1. WSe3 [No. 130]: PBEsol hole effective mass (harmonic mean over directions) 0.726 m₀
2. ZnWO4 [No. 13], +0.75% uniaxial strain along [100]: LDA cell volume per atom 10.6 Å3/atom [lab value: unstrained ZnWO4 (P2/c): volume = 11.03 Å³/atom (diffraction)]
3. TlBiSe2 [No. 166], +2% biaxial strain in the (0001) plane, other dimensions held: r2SCAN+rVV10 theoretical E_g 0.40 eV
4. wurtzite AlN [No. 186], -2.4% uniaxial strain along [11-20]: r2SCAN+D3(BJ) theoretical E_g 5.03 eV [lab value: unstrained AlN (hexagonal, P63mc): band gap = 6.28 eV (0 K)]
5. KNbO3 [Amm2]: GW (G0W0@PBE) theoretical direct band gap 4.063 eV
6. MnFeAlAs [No. 4], +2% uniaxial strain along [100], other dimensions held: WC N(E) within ~0.2 eV of E_F 0.601 states/eV per atom, spin polarization near the Fermi level -55.94 %, maximum spin magnetic moment on a single atom 2.075 Bohr magnetons
7. LiGaSn2O6 [No. 146]: PBE heat of formation -1.71 eV atom⁻¹
8. GeSe, ultrathin sheet, +3% biaxial strain in its plane: r2SCAN valence band maximum below the vacuum level 4.81 eV
9. ZrTi2N3 [Immm], -2% uniaxial strain along [010]: PET-MAD-S 1.6 (machine-learned potential) E(ε) − E(0) 7.071 meV per atom, uniaxial stress (+ tensile, − compressive) -10.90 GPa
10. ordered MoS0.25Se1.75 [No. 156], +1% biaxial strain in the (0001) plane, other dimensions held: LDA conduction-band effective mass 0.69 m₀
11. ReO3-type WO3, +2% biaxial strain in the (110) plane, other dimensions held: CHGNet 0.3.0 (machine-learned potential) (remark: without LO-TO splitting) highest phonon wavenumber at q = 0 (without LO–TO splitting) 475 cm-1
12. Sc5AlN6 [No. 10], -1% uniaxial strain along [001]: MACE-MPA-0 (machine-learned potential) E(ε) − E(0) 1.414 meV per atom, uniaxial stress (+ tensile, − compressive) -4.136 GPa
13. MgMnSeTe [No. 6], +2% uniaxial strain along [001]: PBEsol unit-cell parameter a 6.842 Å, lattice parameter b 3.932 Å, lattice constant c 7.011 Å, ρ 5.356 g cm⁻³, average nearest-neighbor distance 2.738 Å, distance from tellurium to the closest atom in its first coordination shell 2.809 Å
14. Mo2Co [Fm-3m]: AM05 heat of formation 0.69 eV atom⁻¹
15. AlB2-type ThAl2, +2.4% uniaxial strain along [0001]: LDA+SOC (remark: doubtful) average Fermi velocity 3.837 10⁵ m/s
16. ordered In0.5Sc0.5N [No. 8]: PBEsol isotropic shear modulus μ (Hill approximation) 41.17 GPa, polycrystalline Young's modulus (Hill) 112.2 GPa
17. Cr4S3OBr4, ultrathin sheet, +2% biaxial strain in its plane: PBE+U net spin moment 1.00 μB per atom
18. ordered CuSn0.5Ge0.5O3 [No. 146]: MACE-MPA-0 (machine-learned potential) stiffness matrix element C44 41.94 GPa, Voigt-Reuss-Hill Poisson ratio ν_VRH 0.369, longitudinal acoustic velocity (polycrystalline average) 6.167 km s⁻¹, transverse sound velocity v_t of the polycrystalline aggregate 2.808 km s⁻¹, Debye temperature from elastic wave velocities 427.2 K
19. Nb6AsP5 [No. 5], +3% uniaxial strain along [100]: PBE unit-cell parameter a 4.904 Å, lattice parameter b 11.32 Å, lattice constant c 7.538 Å, ρ 6.597 g cm⁻³, average nearest-neighbor distance 2.536 Å, distance from arsenic to the closest atom in its first coordination shell 2.599 Å
20. NiAgPt2 [No. 123]: rSCAN net spin moment 0.33 μB per atom
21. BaSr2Ru3O9 [No. 123], +0.8% biaxial strain in the (100) plane: MACE-MPA-0 (machine-learned potential) E(ε) − E(0) 1.037 meV per atom, average in-plane normal stress (+ tensile, − compressive) 1.591 GPa
22. Fe5B3O9F [No. 8]: PBE+U maximum spin magnetic moment on a single atom 3.760 Bohr magnetons
23. LaBi2FeO6 [No. 146]: PBE maximum spin magnetic moment on a single atom 3.728 Bohr magnetons
24. La5AgPb3 [No. 193], +2.4% biaxial strain in the (10-10) plane: PBE+D3(BJ) (remark: doubtful) N(E) within ~0.4 eV of E_F 0.951 states/eV per atom